DFT results

NiPdSi2 (P2_1, No. 4) by MACE-MPA-0 (machine-learned potential) → V/N 13 Å³ per atom
Ni6Ge2P (P-62m, No. 189), (10-10) surface plane, thickness t = 10.6 Å by DFT-PBEsol → density of states within about 0.2 eV of the Fermi energy 0.444 states/eV per atom
w-BN (P63mc), neutral B vacancy, 36-atom cell, N-rich by DFT-PBEsol → E_form 5.5 eV
Ta2VB6 (R-3m, No. 166), vanadium-site Nb (Nb_V), substituted fraction x = 1/4 by DFT-r2SCAN → density of states within about 0.4 eV of the Fermi energy 0.363 states/eV per atom
Sr3P4 (Fdd2, No. 43), (010) surface plane, thickness t = 8.6 Å by rSCAN (remark: doubtful: it includes the strain energy of another functional's geometry) → surface energy σ 0.6 J m⁻²
M'-yttrium tantalate by DFT-PBE → cell parameter a 5.145 angstrom, unit-cell edge length b 5.536 angstrom, unit cell dimension c 5.333 angstrom, conventional unit cell angle β 96.45 deg [experiment: a = 5.108 Å (powder XRD, on the paper's own axes)]
quartz (silica) (P3_221, No. 154), (0001) surface plane, thickness t = 9.2 Å by DFT-PBE → electron affinity χ 4.8 eV [experiment: SiO2 (amorphous): electron affinity = 0.9 eV (298 K)]
ordered Al0.75In0.25 (Pm-3m, No. 221) by revPBE → V/N 19 Å³ per atom